Computed values

* Sc₅FePd₄ (No. 123): HISS volume 17.4 Å³ per atom
* 3R-MoS₂: GFN1-xTB (tight binding) (remark: doubtful: it relaxed to a cell whose proportions differ from the given one's by over 8%) volume 17.8 Å³ per atom [measured: volume 17.73 Å³/atom (diffraction)]
* ScBi₃Al₂O₉ (No. 12): DFT (PBEsol) volume 11.6 Å³ per atom
* Fe₃Ir₃Co₈ (No. 65), uniaxial strain ε = -1.5% along [010]: r2SCAN meta-GGA (remark: doubtful) volume 11.9 Å³ per atom
* TiV₂CrC₄ (No. 160), biaxially strained by +1.5% in the (0001) plane: DFT (PBEsol) volume 9.0 Å³ per atom
* TaCu (R-3m): vdW-DF3-opt1 volume 15.0 Å³ per atom
* Ga2ClBr5 (Pm): HSE06+D3 volume 37.3 Å³ per atom
* Sr₂Ca₃Ni₂ (No. 12): DFT (PBEsol) volume 29.8 Å³ per atom
* RbPbCl₃ (No. 140): HSE06 hybrid DFT volume 34.7 Å³ per atom
* Sc₃Ru₂Zn₄ (No. 12): SG4 volume 16.3 Å³ per atom
* Sn4SSe2Te (P4/mmm): PET-MAD-S 1.6 (machine-learned potential) volume 28.1 Å³ per atom
* Sc₂S₂Se (No. 166): r2SCAN+D3(BJ) volume 22.3 Å³ per atom
* BaCaCu8P4 (C2/m), +1.5% biaxial strain in the (100) plane: r2SCAN meta-GGA volume 16.7 Å³ per atom
* Ag₈Ge (No. 139): optB88-vdW volume 18.2 Å³ per atom
* ordered FeAl₁.₅Ga₀.₅ (No. 227): SevenNet-l3i5 (machine-learned potential) volume 13.6 Å³ per atom
* C₉H₅F₃MoO₃ (No. 1): HSE06+D3(BJ) volume 12.1 Å³ per atom [measured: volume 12.06 Å³/atom (123 K, diffraction)]